* tetragonal CuRuTi$_{2}$ in P4/mmm: DFT (r2SCAN) electronic density of states near the Fermi level (within about 0.2 eV) 0.912 states/eV per atom, average v$_{F}$ 3.016 10⁵ m/s, direction-averaged ω$_{p}$ 4.382 eV, ab-plane unscreened plasma frequency 4.175 eV, ω$_{p}$ ∥ c 4.769 eV, (ρλ)_avg over directions 9.312 10⁻¹⁶ Ω m²
* hexagonal BMg$_{3}$N$_{3}$, +1.5% (0001) biaxial strain: r2SCAN+rVV10 average volume per atom 12.5 Å³ per atom; vs expt.: unstrained BMg3N3 (P63/mmc): volume 12.46 Å³/atom (diffraction)